Compound, Symmetry, Case, Functional, Remark, Result, experiment
In₈O₁₉Ra₈, No. 8, -, "the study of doping limits (r2SCAN, against HSE06's band edges)", -, n-type pinning energy below the CBM 0.22 eV; p-type pinning energy relative to the VBM 1.30 eV, -
trivanadium silicide (V₃Si), No. 86, (210) facet, r2SCAN, perhaps lowered by a distortion, surface energy γ 2.42 J m⁻², -
breithauptite (NiSb), P63/mmc, -, r2SCAN, -, r2SCAN-calculated oxygen adsorption energy ΔE_O 1.23 eV; r2SCAN-calculated carbon adsorption energy ΔE_C 3.69 eV; r²SCAN adsorption energy difference ΔE_C* − ΔE_O* 2.46 eV, -
Ta4NiGe, P4/mcc, -, r2SCAN, -, magnetic moment per atom 0.00 μB/atom, -
defect chalcopyrite Al₂CdTe₄, -, -, r2SCAN, -, volume per atom 33.1 Å³/atom, -
MgS₃Zn₂, No. 44, -, HSE06, -, magnetic moment per atom 0.00 μB/atom, -
MgNi7B16O32, C2, -, r2SCAN+U, -, enthalpy of formation -2.33 eV atom⁻¹, -
NiSb2O4, P42/mbc, -, r2SCAN+U, -, magnetic moment per atom 0.00 μB/atom, -
BaRh6B4, P6/mmm, (30-31) surface, r2SCAN, -, WF 3.88 eV, -
Co₈Fe, No. 139, -, r2SCAN+rVV10, -, volume per atom 11.0 Å³/atom, -
Cs₂LiPSe₄, No. 70, -, r2SCAN, -, ρ 3.71 g/cc; energy relative to the most stable decomposition products -30 meV atom⁻¹; crystal binding energy relative to isolated atoms 3.12 eV atom⁻¹, -
FeCo6, C2/m, (11-2) surface, r2SCAN, -, surface energy γ 2.50 J m⁻², -
BaCoNd₂O₅, No. 71, -, HSE06, 4f moments left out, magnetic moment per atom 0.00 μB/atom, -
CrSi2-type HfSn₂ (11-21), -, -, r2SCAN, -, r2SCAN-calculated hydrogen adsorption energy ΔE_H -0.48 eV, -
La₃N₂, No. 12, -, r2SCAN+rVV10, -, enthalpy of formation -1.26 eV atom⁻¹, -
O₇P₄S, No. 2, -, r2SCAN+rVV10, -, enthalpy of formation -1.72 eV atom⁻¹, -
lanthanum dititanate (La₂Ti₂O₇), No. 4, molybdenum incorporated on the titanium sublattice (Mo_Ti), "r2SCAN, against HSE06's band edges", -, "donor depth below Ec 1.15 eV; energy of the defect's acceptor level (E_VBM = 0) 3.57 eV; deepest defect transition level, from the nearer of the VBM and CBM 1.55 eV", -
Ba₅In₂O₂ (110), No. 12, -, r2SCAN+rVV10, -, surface energy γ 0.51 J m⁻², -
Ba4Ga3Si, Pmm2, -, r2SCAN, -, enthalpy of formation -0.47 eV atom⁻¹, -
NaTbO2, I41/amd, (100) surface, r2SCAN+rVV10, 4f levels left out, electron affinity (semilocal DFT) 0.19 eV; ionization energy (IE) calculated with a semilocal XC functional 4.86 eV, -
C₄Cl₄N₈O₈, No. 14, -, r2SCAN+rVV10, -, volume per atom 13.8 Å³/atom, "volume 14.42 Å³/atom (150 K, diffraction)"
zirconium disulfide (ZrS₂), No. 164, "temperature: 300, carriers: electrons, doping: 19", r2SCAN's bands with HSE06+D3's correction to the gap (with spin-orbit coupling), -, calculated fundamental gap including spin–orbit effects 1.37 eV, band gap 1.68 eV (n-type)
C₁₈Ga₁₇GeNb₃₆, No. 187, -, r2SCAN, -, magnetic moment per atom 0.00 μB/atom, -
CSi₁₆Zr₂₀, No. 1, no spin, r2SCAN, -, volume per atom 18.2 Å³/atom, -
AlLa₃Se₆, No. 36, -, HSE06, -, calculated Eg^dir 2.62 eV; calculated fundamental gap including spin–orbit effects 2.59 eV; ρ 5.16 g/cc; energy relative to the most stable decomposition products 4 meV atom⁻¹, -
BaO₃Zn₂, No. 71, -, r2SCAN+rVV10, -, enthalpy of formation -2.09 eV atom⁻¹, -
zinc blende scandium phosphide, -, -, r2SCAN, -, calculated Eg^dir 1.93 eV, ScP (Fm-3m): band gap 1.1 eV (p to d gap)
In₂O₅Sn, No. 63, -, r2SCAN, -, enthalpy of formation -1.80 eV atom⁻¹, -
InNi₆Te₂, No. 107, -, PBEsol, -, incompressibility 129 GPa, -
CrB-type tantalum monoboride, -, -, r2SCAN, -, ρ 14.18 g/cc; energy relative to the most stable decomposition products -69 meV atom⁻¹; crystal binding energy relative to isolated atoms 7.96 eV atom⁻¹; electronic DOS g(EF) 0.20 per eV per atom, "density 14.2 g/cm³ (orthorhombic, 298 K)"
Cu₇Ge, No. 225, chlorine interstitial defect (Clᵢ), r2SCAN, -, relaxation volume of one Cl interstitial 30.2 Å^3; difference in total cell magnetic moment (with minus without one interstitial Cl atom) 0.00 μ_B, -
Cs₃STe₂, No. 157, -, r2SCAN+rVV10, -, magnetic moment per atom 0.00 μB/atom, -